DFT results

| Formula | Space group | Case | Method | Remark | Result | lab value |
|---|---|---|---|---|---|---|
| Hg4GaVO8 | F222, #22 | - | PBE+D3(BJ) | - | volume 15.1 Å^3/atom | - |
| Ge2Ga2S5 | P-3m1 | - | rVV10 | - | DOS near EF (about ±0.2 eV) 0.080 states/eV per atom | - |
| B2 iron monoaluminide | - | uniaxial [001] strain of +2% | MACE-MPA-0 (machine-learned potential) | without LO-TO splitting | maximum zone-center phonon frequency (no LO-TO splitting) 294 cm^-1 | - |
| PrBi2O4I | P4/mmm, #123 | pressurized to 12 GPa | DFT-PBEsol | - | DOS near EF (about ±0.2 eV) 1.054 states/eV per atom; spin polarization ratio near the Fermi energy 96.78 %; max. atomic spin moment ms 1.727 μ_B | - |
| Ta2WC3 | C2/m | +1.2% uniaxial strain along [010] | DFT-PBEsol | - | DOS near EF (about ±0.4 eV) 0.363 states/eV per atom; uniaxial tensile stress (negative in compression) 5.611 GPa | - |
| CdSn3S4 | R-3m | - | PET-MAD-S 1.6 (machine-learned potential) | - | isotropic shear modulus μ (Hill approximation) 23.09 GPa; modulus of elasticity (Hill average) 61.44 GPa; elastic stiffness c11 84.77 GPa; elastic stiffness c12 46.28 GPa; elastic stiffness c13 48.64 GPa; elastic stiffness c33 87.96 GPa | - |
| PtCuAl3 | P-3m1, #164 | - | SevenNet-l3i5 (machine-learned potential) | - | volume 15.7 Å^3/atom | - |
| Ho2MnCo2Al | Amm2, #38 | - | DFT-PBE | - | enthalpy of formation -0.25 eV atom⁻¹ | - |
| ordered Mg0.5Zn0.5O | R3m, #160 | biaxially strained by -2.25% in the (10-10) plane, cell otherwise fixed | DFT-r2SCAN | doubtful | directional harmonic mean hole mass ⟨1/mh*⟩⁻¹ 0.855 m0 | - |
| CaGaSiH | P3m1, #156 | in the CaGaGeH lattice | DFT-r2SCAN | - | calculated electronic band gap 0.48 eV | - |
| δ1-molybdenum mononitride | - | - | SevenNet-0 (machine-learned potential) | - | volume 10.3 Å^3/atom | MoN (P63mc): volume = 10.01 Å³/atom (diffraction) |
| B11 TiAg | - | +1.6% (110) biaxial strain | MACE-MPA-0 (machine-learned potential) | - | volume 17.7 Å^3/atom | unstrained TiAg (P4/mmm): volume = 17.17 Å³/atom (diffraction) |
| Mo4AlSe8 | F-43m | started as Imm2 | SCAN | doubtful: the cell's symmetry or starting geometry may have kept it from a lower structure | total magnetic moment per atom 0.08 μ_B/atom | - |
| CsCl-type HfOs | - | - | PET-OMat-S (machine-learned potential) | - | volume 17.3 Å^3/atom | volume = 16.99 Å³/atom (diffraction) |
| Fe13Mn3 | P4/mmm, #123 | - | PET-OMat-S (machine-learned potential) | - | isotropic shear modulus μ (Hill approximation) 82.67 GPa; modulus of elasticity (Hill average) 209.6 GPa; elastic stiffness c11 224.9 GPa; elastic stiffness c12 114.6 GPa; elastic stiffness c13 113.7 GPa; elastic stiffness c33 220.9 GPa | - |
| Mg5ZnSe6 | R3, #146 | - | GLLB-SC | - | CBM effective mass 0.23 m0 | - |
| CsLiSO | P3m1, #156 | - | revPBE | - | directional harmonic mean hole mass ⟨1/mh*⟩⁻¹ 5.705 m0 | - |
| rock-salt indium arsenide | Fm-3m, #225 | - | DFT-PBEsol | - | unit-cell parameter a 5.656 angstrom; D_calc 6.966 g cm⁻³; mean nearest-neighbour distance 2.828 angstrom | InAs (zincblende, F-43m): density = 5.67 g/cm³ (300 K) |
| paraelectric hexagonal YMnO3 | P63/mmc | +2% biaxial strain in the (10-10) plane, other dimensions held | DFT-PBE | doubtful: the cells may differ in a second way, such as a distortion that only some of them made, so their differences needn't come from the stated change | mean nearest-neighbour distance 2.005 angstrom; longest Mn–neighbour distance in the first coordination sphere 2.398 angstrom | - |
| InGaAlSb3 | Imm2, #44 | +1% (100) biaxial strain | PET-OMat-S (machine-learned potential) | without LO-TO splitting | maximum zone-center phonon frequency (no LO-TO splitting) 302 cm^-1 | - |
| W3Mo | P2/m | +0.75% uniaxial strain along [100] | DFT (LDA) | doubtful | energy difference ΔE with respect to the unstrained lattice 0.857 meV atom⁻¹ | - |
| moissanite-6H (silicon carbide) | - | pressure 12 GPa, P63mc form 2 before optimization | Vashishta (force field) | - | ΔH with respect to P63mc (form 1) -3.46 meV atom⁻¹ | - |
| Al2AsP | R3m | +0.5% biaxial strain in the (11-20) plane | mBJ | - | calculated minimum direct band gap 2.828 eV | - |
| TaWMo3P5 | P3m1 | -2.4% biaxial strain in the (10-10) plane, other dimensions held | PET-MAD-S 1.6 (machine-learned potential) | - | energy difference ΔE with respect to the unstrained lattice 28.59 meV atom⁻¹; average in-plane stress (tensile positive) -13.82 GPa | - |